Task: estimate the MACE-MPA-0 (machine-learned potential) result for AlVC2 (space group P63mc, no. 186).
Answer: bulk modulus 180 GPa

Q: What does revPBE+D3(BJ) give for HInO2 (space group Pmn21, no. 31)?
A: The computed band gap is 1.79 eV.
In experiments on it, the optical gap is 3.7 eV (at an unstated temperature, by diffuse reflectance, on a powder).